## Hf3TiO2N4 in Ibca, (111) slab
r2SCAN meta-GGA results
E_vac − E_VBM: 5.45 eV

## AcCdAsSe in Pmmn, (001) slab
r2SCAN+rVV10 results
E_vac − E_VBM: 4.80 eV

## ZB InP, (110) slab
r2SCAN+rVV10 results
E_vac − E_VBM: 5.41 eV
expt.: ionisation energy = 5.69 eV ((110) face, photoelectric threshold)

## La2Mo3S12 in P-421m, (101) surface
r2SCAN meta-GGA results
E_vac − E_VBM: 6.09 eV

## CdSiN2 in Pna21, (100) slab
r2SCAN meta-GGA results
E_vac − E_VBM: 5.21 eV

## MgSiO3 in Pmma, (001) slab
r2SCAN meta-GGA results
E_vac − E_VBM: 8.13 eV

## Cs2BaSiO4 in C2/m, (11-1) surface
DFT-LDA results
E_vac − E_VBM: 3.70 eV

## TlSnSbO6 in P312, (0001) slab
r2SCAN meta-GGA results
E_vac − E_VBM: 7.56 eV